First-principles data

ordered MgS0.25Te0.75 (P-4m2)
functional: PBE
elastic constant C33: 44.10 GPa
elastic constant C44: 18.59 GPa
ν_VRH: 0.341
isotropic aggregate V_P: 4.060 km s⁻¹
polycrystalline transverse sound velocity: 1.995 km s⁻¹
θ_D from elastic constants: 212.0 K

Nb1 O6 Rb2 Ta1 (P4/mmm)
functional: LDA
elastic constant C33: 448.1 GPa
elastic constant C44: 110.1 GPa
ν_VRH: 0.236
isotropic aggregate V_P: 7.414 km s⁻¹
polycrystalline transverse sound velocity: 4.359 km s⁻¹
θ_D from elastic constants: 616.1 K

2H-AlN
functional: PBEsol
elastic constant C33: 357.5 GPa
elastic constant C44: 110.8 GPa
ν_VRH: 0.253
empirical-model Hv: 18.01 GPa
isotropic aggregate V_P: 10.54 km s⁻¹
polycrystalline transverse sound velocity: 6.059 km s⁻¹
expt.: C33 390 GPa, C44 125 GPa (wurtzite, 298 K), Poisson's ratio 0.237 (ceramic, sintered, 4-6 um grains, 1-2% voids), Vickers hardness 12 GPa (wurtzite, ceramic, 298 K), longitudinal speed of sound 10400 m/s (single crystal, thickness extensional mode), transverse speed of sound 6360 m/s

Sr2HfNbO6 (P4/mmm)
functional: PBEsol
elastic constant C33: 357.6 GPa
elastic constant C44: 65.08 GPa
ν_VRH: 0.286
isotropic aggregate V_P: 6.666 km s⁻¹
polycrystalline transverse sound velocity: 3.647 km s⁻¹
θ_D from elastic constants: 509.6 K

As1 Na3 (P6_3/mmc)
functional: LDA
elastic constant C33: 65.10 GPa
elastic constant C44: 11.53 GPa
ν_VRH: 0.248
isotropic aggregate V_P: 4.353 km s⁻¹
polycrystalline transverse sound velocity: 2.521 km s⁻¹
θ_D from elastic constants: 291.2 K

ordered Cd0.5Hg0.5S (P3m1)
functional: optB88-vdW
elastic constant C33: 84.27 GPa
elastic constant C44: 10.64 GPa
ν_VRH: 0.391
isotropic aggregate V_P: 3.510 km s⁻¹
polycrystalline transverse sound velocity: 1.487 km s⁻¹
θ_D from elastic constants: 167.3 K

KLaHfO4 (P4/nmm)
functional: PBEsol
elastic constant C33: 128.8 GPa
elastic constant C44: 37.84 GPa
ν_VRH: 0.298
isotropic aggregate V_P: 4.877 km s⁻¹
polycrystalline transverse sound velocity: 2.614 km s⁻¹
θ_D from elastic constants: 348.6 K

wurtzite GaN (P63mc)
functional: LDA
elastic constant C33: 405.5 GPa
elastic constant C44: 94.32 GPa
ν_VRH: 0.264
empirical-model Hv: 16.73 GPa
isotropic aggregate V_P: 7.450 km s⁻¹
polycrystalline transverse sound velocity: 4.218 km s⁻¹
expt.: C33 398 GPa (wurtzite, single crystal, bulk), C44 105 GPa (298 K), Poisson's ratio 0.23 (wurtzite), microindentation hardness 10.2 GPa (wurtzite), longitudinal speed of sound 7.799 km/s (single crystal, average of measured single-crystal elastic constants), transverse speed of sound 4.444 km/s (single crystal, average of measured single-crystal elastic constants)

Al3 As2 Sb1 (P3m1)
functional: PBEsol
elastic constant C33: 126.9 GPa
elastic constant C44: 30.40 GPa
ν_VRH: 0.270
empirical-model Hv: 5.254 GPa
isotropic aggregate V_P: 5.320 km s⁻¹
polycrystalline transverse sound velocity: 2.984 km s⁻¹

As2 O6 Pb1 (P-31m)
functional: PBEsol
elastic constant C33: 149.2 GPa
elastic constant C44: 45.98 GPa
ν_VRH: 0.296
isotropic aggregate V_P: 5.566 km s⁻¹
polycrystalline transverse sound velocity: 2.994 km s⁻¹
θ_D from elastic constants: 425.6 K

alpha-quartz SiO2 (P3221)
functional: PBE
elastic constant C33: 99.62 GPa
elastic constant C44: 58.08 GPa
ν_VRH: 0.073
isotropic aggregate V_P: 6.112 km s⁻¹
polycrystalline transverse sound velocity: 4.149 km s⁻¹
θ_D from elastic constants: 573.0 K
expt.: C33 107.1 GPa (α-quartz, single crystal, 298 K, constant electric field), C44 57 GPa (trigonal, single crystal), Poisson's ratio 0.08 (α-quartz, isotropic average), longitudinal speed of sound 5970 m/s (quartz, mean over crystal orientations), transverse speed of sound 3.94 km/s (α-quartz), Debye temperature 567 K (from elastic constants, from Voigt-Reuss-Hill speeds of measured elastic constants)

In1 N3 Y2 (P-3m1)
functional: PW91
elastic constant C33: 288.6 GPa
elastic constant C44: 70.34 GPa
ν_VRH: 0.265
isotropic aggregate V_P: 6.417 km s⁻¹
polycrystalline transverse sound velocity: 3.628 km s⁻¹
θ_D from elastic constants: 495.4 K

t-Te
functional: PBE
elastic constant C33: 63.09 GPa
elastic constant C44: 28.97 GPa
ν_VRH: 0.214
isotropic aggregate V_P: 2.581 km s⁻¹
polycrystalline transverse sound velocity: 1.557 km s⁻¹
θ_D from elastic constants: 156.6 K
expt.: C33 72 GPa, C44 32.7 GPa (trigonal, single crystal, 298 K), Poisson's ratio 0.33 (hexagonal), longitudinal speed of sound 2610 m/s, transverse speed of sound 1.41 km/s (polycrystal, 98% dense, ultrasonic pulse-echo), Debye temperature 153 K (low temperature limit)

ordered CsCl0.5Br0.5 (R-3m)
functional: PBE
elastic constant C33: 16.17 GPa
elastic constant C44: 8.40 GPa
ν_VRH: 0.273
isotropic aggregate V_P: 2.391 km s⁻¹
polycrystalline transverse sound velocity: 1.336 km s⁻¹
θ_D from elastic constants: 121.7 K

GaLuO3 (R3c)
functional: PBEsol
elastic constant C33: 177.4 GPa
elastic constant C44: 65.08 GPa
ν_VRH: 0.307
isotropic aggregate V_P: 5.335 km s⁻¹
polycrystalline transverse sound velocity: 2.816 km s⁻¹
θ_D from elastic constants: 418.9 K

C1 Ge2 O2 (I-4m2)
functional: PBE+D3
elastic constant C33: 39.77 GPa
elastic constant C44: 27.15 GPa
ν_VRH: 0.190

In1 S1 (R3m)
functional: optB88-vdW
elastic constant C33: 36.67 GPa
elastic constant C44: 11.23 GPa
ν_VRH: 0.269

In1 N4 Sc2 Y1 (I4/mmm)
functional: r²SCAN+D3(BJ)
elastic constant C33: 354.1 GPa
elastic constant C44: 136.9 GPa
ν_VRH: 0.228
isotropic aggregate V_P: 7.960 km s⁻¹
polycrystalline transverse sound velocity: 4.724 km s⁻¹
θ_D from elastic constants: 671.9 K

ordered GaTe0.5Se0.5 (P-6m2)
functional: PBE+D3(BJ)
elastic constant C33: 38.60 GPa
elastic constant C44: 9.65 GPa

GaAl2As3 (P3m1), on the lattice of GaAl2P3
functional: PBEsol
elastic constant C33: 187.9 GPa
elastic constant C44: 34.65 GPa

ordered Ga0.5Al0.5Sb (R3m)
functional: PBE
elastic constant C33: 95.86 GPa
elastic constant C44: 25.45 GPa
ν_VRH: 0.245
empirical-model Hv: 4.361 GPa
isotropic aggregate V_P: 4.273 km s⁻¹
polycrystalline transverse sound velocity: 2.482 km s⁻¹
expt.: Ga0.5Al0.5Sb (alloy, F-43m): Knoop hardness 335 kgf/mm² (polycrystal)

ordered Sn0.5Si0.5O2 (I-4m2)
functional: PBEsol
elastic constant C33: 281.0 GPa
elastic constant C44: 68.63 GPa
ν_VRH: 0.330
isotropic aggregate V_P: 7.389 km s⁻¹
polycrystalline transverse sound velocity: 3.720 km s⁻¹
θ_D from elastic constants: 555.0 K

wurtzite AlAs
functional: TPSS
elastic constant C33: 147.9 GPa
elastic constant C44: 32.51 GPa

hexagonal Li3Sb (P6_3/mmc)
functional: WC
elastic constant C33: 75.04 GPa
elastic constant C44: 17.31 GPa

ordered Cd0.5Zn0.5Se (P3m1)
functional: vdW-DF-cx
elastic constant C33: 99.32 GPa
elastic constant C44: 15.00 GPa

Na2TaNbO6 (P4/m)
functional: PBE
elastic constant C33: 437.1 GPa
elastic constant C44: 83.73 GPa
ν_VRH: 0.188
isotropic aggregate V_P: 7.028 km s⁻¹
polycrystalline transverse sound velocity: 4.358 km s⁻¹
θ_D from elastic constants: 620.7 K

wurtzite CdTe (P63mc)
functional: PBEsol
elastic constant C33: 69.73 GPa
elastic constant C44: 11.64 GPa
ν_VRH: 0.349
isotropic aggregate V_P: 3.189 km s⁻¹
polycrystalline transverse sound velocity: 1.537 km s⁻¹
θ_D from elastic constants: 158.3 K
expt.: CdTe (F-43m): Poisson's ratio 0.4, Debye temperature 161 K (calorimetric, low-temperature heat capacity); CdTe (zincblende, F-43m): longitudinal speed of sound 3.4 km/s (300 K), transverse speed of sound 1.7 km/s (300 K)

As1 F5 (I4/m)
functional: PBE+D3(BJ)
elastic constant C33: 178.8 GPa
elastic constant C44: 8.02 GPa
ν_VRH: 0.238

anatase-type SnO2 (I4_1/amd)
functional: rVV10
elastic constant C33: 182.8 GPa
elastic constant C44: 32.60 GPa
ν_VRH: 0.355
isotropic aggregate V_P: 5.892 km s⁻¹
polycrystalline transverse sound velocity: 2.792 km s⁻¹
θ_D from elastic constants: 384.8 K
expt.: SnO2 (P42/mnm): Poisson's ratio 0.29 (single crystal, Voigt-Reuss-Hill average of ultrasonic elastic constants), longitudinal speed of sound 7.05 km/s, transverse speed of sound 3.81 km/s, Debye temperature 570 K

hexagonal CdSe
functional: PBEsol
elastic constant C33: 82.18 GPa
elastic constant C44: 12.68 GPa
ν_VRH: 0.370
isotropic aggregate V_P: 3.574 km s⁻¹
polycrystalline transverse sound velocity: 1.623 km s⁻¹
θ_D from elastic constants: 178.8 K
expt.: C33 83.6 GPa (hexagonal, single crystal, constant electric field), C44 13 GPa, Poisson's ratio 0.37, longitudinal speed of sound 3.86 km/s (300 K), transverse speed of sound 1.54 km/s (300 K), Debye temperature 182 K

Hf1 Mg1 O3 (R32)
functional: PBE
elastic constant C33: 237.6 GPa
elastic constant C44: 68.45 GPa
ν_VRH: 0.292
isotropic aggregate V_P: 5.878 km s⁻¹
polycrystalline transverse sound velocity: 3.183 km s⁻¹
θ_D from elastic constants: 463.7 K

Cd1 S1 (P6_3mc), keeping the CdSe lattice
functional: PBE
elastic constant C33: 56.24 GPa
elastic constant C44: 16.21 GPa
ν_VRH: 0.228
isotropic aggregate V_P: 3.564 km s⁻¹
polycrystalline transverse sound velocity: 2.117 km s⁻¹
θ_D from elastic constants: 225.2 K
expt.: unstrained Cd1 S1 (P63mc): C33 93.8 GPa, longitudinal speed of sound 4.25 km/s (single crystal, low temperature, resonant Brillouin scattering), Debye temperature 215 K (from elastic constants, low-temperature limit, T = 0); unstrained Cd1 S1 (hexagonal, P63mc): C44 15.04 GPa (single crystal, constant electric field), Poisson's ratio 0.38 (polycrystal, 293 K); unstrained Cd1 S1 (hexagonal, class 6mm, P63mc): transverse speed of sound 1800 m/s (piezoelectrically stiffened shear mode v4D)